- alpha-AlH3: HSE calculated band-gap energy 3.46 eV; vs experiment: optical gap = 3.72 eV (powder, UV-vis diffuse reflectance absorption edge)
- LaIr3B2 (space group C2/m, #12): r²SCAN calculated band-gap energy 0.00 eV; vs experiment: LaIr3B2 (CaCu5 type): band gap = 0 eV (a metal, no gap)
- Tl2Pb3Cl12 (space group P-3, #147): HSE calculated band-gap energy 2.87 eV
- InCl (space group P4/nmm): r2SCAN+rVV10 calculated band-gap energy 1.78 eV
- Be3Ga7AlI16 (space group P1): HSE calculated band-gap energy 2.96 eV
- RbSnBr2Cl (space group Pnma, #62): HSE calculated band-gap energy 3.63 eV
- RuCO3 (space group R-3c, #167): HSE calculated band-gap energy 2.92 eV
- ThCO (space group C2/m): r2SCAN+D4 calculated band-gap energy 0.00 eV